LaScGa2 (space group P4/mmm) by HISS -> lowest q = 0 optical phonon frequency ν_opt (minus sign if imaginary) 86.35 cm-1
NbTiC2 (space group R3m, rhombohedral) by DFT (PBEsol) -> average volume per atom 10.7 Å³ per atom
Zr3La6O2 (space group I4/mmm, tetragonal) by r2SCAN meta-GGA -> average volume per atom 28.6 Å³ per atom
indium antimonide-I by DFT-LDA -> average volume per atom 33.7 Å³ per atom [experiment: volume = 33.85 Å³/atom (diffraction)]
CsC2O2 (space group C2/m, monoclinic), uniaxial strain ∥ [010]: +2.4%, transverse dimensions constant by DFT (PBEsol) -> ε_s 7.0
Sn2MgBeP4 (space group I-42m, tetragonal) by HSE06 hybrid DFT -> ΔE_f -0.32 eV atom⁻¹
RbMgInBr6 (space group P312) by B3PW91 -> average volume per atom 37.1 Å³ per atom
PdPt5 (space group C2/m) by BEEF-vdW -> average volume per atom 15.9 Å³ per atom
RbIrS2 (space group R-3m) by r2SCAN meta-GGA -> m_e* 0.39 m0
Ni3Nb2Mg (space group P4/mmm, tetragonal), +1.6% (001) biaxial strain by PET-OMAD-S (machine-learned potential) -> lowest q = 0 optical phonon frequency ν_opt (minus sign if imaginary) 86.50 cm-1
indium phosphate (space group I4_1/amd, tetragonal) by MS2 -> theoretical VBM–CBM gap 3.68 eV [experiment: InPO4 (orthorhombic, Cmcm): band gap = 4.5 eV]
orthorhombic tridymite (silica) (space group C222_1, orthorhombic), -3% [001] uniaxial strain by Vashishta (force field) -> average volume per atom 14.0 Å³ per atom [experiment: unstrained SiO2 (C2221): volume = 15.08 Å³/atom (diffraction)]
AlMoO4 (space group Cmmm, orthorhombic) by MS0 -> theoretical VBM–CBM gap 0.00 eV
Hg3STe2 (space group Imm2) by BEEF-vdW -> incompressibility 33 GPa
LiHSe (space group Ama2) by optPBE-vdW -> average volume per atom 18.7 Å³ per atom
AlAu6Mo (space group P4/mmm, tetragonal) by HISS (remark: not the ground state) -> magnetization M 0.48 Bohr magnetons per atom
Cr2W (space group Fd-3m, cubic) by HSE06 hybrid DFT (remark: without LO-TO splitting) -> maximum zone-center phonon frequency (no LO-TO splitting) 428 cm-1
ScSnSbTe4 (space group R3m), -2% uniaxial strain along [0001] by r2SCAN+rVV10 -> a-axis lattice constant 4.291 Å, lattice parameter c 40.89 Å, theoretical density 6.079 g cm⁻³, mean nearest-neighbour distance 2.974 Å, shortest Sc–X distance (X in the first shell) 2.886 Å, maximum distance from Sc to its first-shell neighbors 3.030 Å
ZnCd2PbSe4 (space group Pm, monoclinic), biaxially strained by +2.4% in the (001) plane, cell otherwise fixed by DFT (PBEsol) (remark: without LO-TO splitting) -> maximum zone-center phonon frequency (no LO-TO splitting) 202 cm-1
Zn3Hg2Cd3S8 (space group P3m1, trigonal), -3% (0001) biaxial strain by Stillinger-Weber (force field) -> average volume per atom 22.0 Å³ per atom
CrC2 (space group P6/mmm) by DFT-LDA (remark: not the ground state; doubtful) -> average volume per atom 7.7 Å³ per atom
SnCaS2 (space group P4/mmm, tetragonal), -1.5% (001) biaxial strain by r2SCAN+rVV10 -> average volume per atom 22.9 Å³ per atom
Lu3LiNa2S6 (space group C2/m, monoclinic) by r2SCAN meta-GGA -> ΔE_f -2.12 eV atom⁻¹
Al3PtMoTi (space group Amm2, orthorhombic) by r2SCAN meta-GGA -> average volume per atom 15.0 Å³ per atom